Simulation summary

According to r²SCAN, BaP2Ta2 in I4/mmm has a crystal density of 8.439 g/cm^3, an average nearest-neighbor distance of 2.724 Å, a length of lattice vector a of 3.992 Å, a c of 13.86 Å and an average distance from the Ta site to its 8 nearest neighbors of 2.691 Å.

At the PET-OMat-S (machine-learned potential) level, La2NPtZn in P4/mmm shows a volume per atom of 21.0 Å³/atom.

According to GGA-PBEsol, CaClPSr in P3m1 has a volume per atom of 30.3 Å³/atom.

According to rev-vdW-DF2, Al2Ge2La in P-3m1 has a density of states within about 0.2 eV of the Fermi energy of 0.360 states/eV per atom.

At the r2SCAN+D3(BJ) level, HfTe2 in R-3m shows a density of states within about 0.2 eV of the Fermi energy of 0.160 states/eV per atom and a mean Fermi speed of 4.017 10⁵ m/s.

According to GGA-PBEsol, KNa2POS3 in Cm (at 1 GPa) has a volume per atom of 20.8 Å³/atom.

At the HSE level, ReRh2 in Immm shows a vt (polycrystal) of 3.558 km s⁻¹ and a Debye temperature from elastic constants of 492.0 K.

At the r²SCAN level, orthorhombic GeN2Zn in Pna2_1 shows a volume per atom of 11.3 Å³/atom. As measured, it has a volume of 11.40 Å³/atom (diffraction).

According to HSE03, BaLiP in P4/nmm (lattice fixed to that of LiBaAs) has a calculated band gap of 0.89 eV.

At the GGA-PBEsol level, InAlAsSb in Pmm2 (+1.2% uniaxial strain along [010]) (remark: without LO-TO splitting) shows a highest phonon wavenumber at q = 0 (without LO–TO splitting) of 328 cm-1.

At the SCAN+rVV10 level, Zr3ZnPtNiAl3 in P-6 (remark: doubtful: it includes the strain energy of another functional's geometry) shows an E_form of -0.90 eV/atom.

At the GGA-PBEsol level, Cu3Ru2 in I4/mmm shows a bulk modulus B0 of 226 GPa.

According to r²SCAN, BaNiO3 in P63mc (+3% uniaxial strain along [11-20]) (remark: doubtful) has a volume per atom of 13.4 Å³/atom. Experimentally, unstrained BaNiO3 (P63mc) has a volume of 13.20 Å³/atom (diffraction).

At the MS2 level, Cr3B4 in Immm shows a density of states within about 0.2 eV of the Fermi energy of 0.575 states/eV per atom.

At the r²SCAN level, ZrTiZn4 in F-43m (+0.75% biaxial strain in the (001) plane) shows a density of states within about 0.2 eV of the Fermi energy of 0.384 states/eV per atom, a spin polarization P close to the Fermi level of 11.37 %, a maximum local spin moment of 1.520 Bohr magnetons, an E(ε) − E(0) of 1.244 meV/atom and an average in-plane stress (tensile positive) of 1.675 GPa.

At the TM level, Sc4PdHg in P4/mmm shows a density of states within about 0.2 eV of the Fermi energy of 1.435 states/eV per atom.